DFT results

compound  space group  system  theory  remark  computed electronic band gap [eV]  measured
zinc-blende copper(I) chloride  F-43m, #216  (110) face, thickness t = 9.4 Å  DFT-HSE06  -  2.75  bulk CuCl (F-43m): band gap 3.39 eV (2 K)
ordered Hf2.5Zr0.5SiO8  I-4m2, #119  -  HSE06@PBE  -  6.03  -
CuAsN2  I-42d, #122  (110) face, thickness t = 9.6 Å  DFT-PBE  -  0.00  -
RhRu  P-6m2, #187  (11-20) face, thickness t = 5.4 Å  RPBE  -  0.00  -
Ir3Fe  Pm-3m, #221  (111) face, thickness t = 4.3 Å  DFT-PBEsol  doubtful  0.00  -
ordered K0.8Na0.2Cl  R-3m, #166  -  WC  -  5.14  -
alpha-CdSO4  Pmn21  (100) surface, 13.0 Å film  r2SCAN+D3(BJ)  -  3.64  -
ZrTi3CrN5  I4mm, #107  (110) face, thickness t = 6.4 Å  DFT-PBEsol  -  0.00  -
Sr2NF (strontium nitride fluoride)  -  (11-20)-cut slab, thickness ≈ 8 Å, indexed as {110} in the underlying cubic cell, Cl substituted for the outermost F  DFT-HSE06  -  1.41  -
Ga5InTe6  Cm, #8  -  HSE06@PBE  -  1.48  -
MoFeP  Pnma  -  DFT (LDA)  -  0.00  -
MoRu  P-6m2  (11-20) surface, 8.3 Å film  DFT (LDA)  -  0.00  bulk Mo0.5Ru0.5 (alloy): band gap 0 eV (a metal, no gap)
VSi3C4  P3m1, #156  (11-20) face, thickness t = 4.7 Å  DFT-PBE  -  0.00  -
ordered W0.25Mo0.75  Cmmm, #65  (010) face, thickness t = 8.9 Å  PW91  -  0.00  -
ordered Al0.25Ga0.75P  P-43m, #215  -  PBE0@PBE  -  2.92  -
zinc-blende cadmium sulfide  -  -  PBE+U  -  1.04  band gap 2.42 eV (sphalerite, 298 K)
ordered AgCl0.5Br0.5  R-3m, #166  (11-20) face, thickness t = 5.9 Å  HSE06@PBE  -  2.10  -
TiSi (titanium monosilicide)  Cmmm, #65  (010) face, thickness t = 12.3 Å  r2SCAN+rVV10  -  0.00  bulk TiSi (Pnma): band gap 0 eV (metallic, no gap)
ordered Sc0.5Al0.5N  P3m1, #156  (11-20) face, thickness t = 8.4 Å  DFT-PBEsol  -  2.13  -
ordered In0.5GaAl0.5PN  Pm, #6  -  HSE06@PBE  -  0.96  -
MoSeTe  R3m, #160  -  DFT-r2SCAN  -  0.66  -
PtK2S2  Immm, #71  -  HSE06@PBE  -  2.42  -
Zn4MgS2O3  Cm, #8  -  HSE03  -  1.92  -
OsSbSe  P21/c  (001) surface, 11.8 Å film  HSEsol  -  0.00  -
HgZnO2  P3m1  -  PBE+D3  -  0.00  -
t-hafnium oxide  -  (100) face, thickness t = 7.2 Å  HSE06@PBE  -  5.58  HfO2 (phase not stated): band gap 5.6 eV (approximate, gate dielectric)
rhombohedral germanium selenide  -  -  HSE06@PBE  -  0.40  GeSe (Pnma): band gap 1.08 eV (indirect)
Bi2Te2S  R-3m, #166  freestanding sheet, 2-layer  HSE06@PBE  -  0.86  bulk Bi2Te2S (R-3m): band gap 0.22 eV (polycrystal, from the Seebeck coefficient against temperature)
cubic barium chloride  -  -  PBE0@PBE  -  7.48  -
InGaO3  Cm, #8  -  HSE06@PBE  -  3.00  InGaO3 (β-Ga2O3 type, C2/m): band gap 3.3 eV (approximate)
TaSnS4  P2/m  sheet, 3 layers  optB88-vdW  -  0.00  -
ordered TiSi0.5Ge0.5  Pmn21, #31  (100) face, thickness t = 3.7 Å  DFT (LDA)  -  0.00  -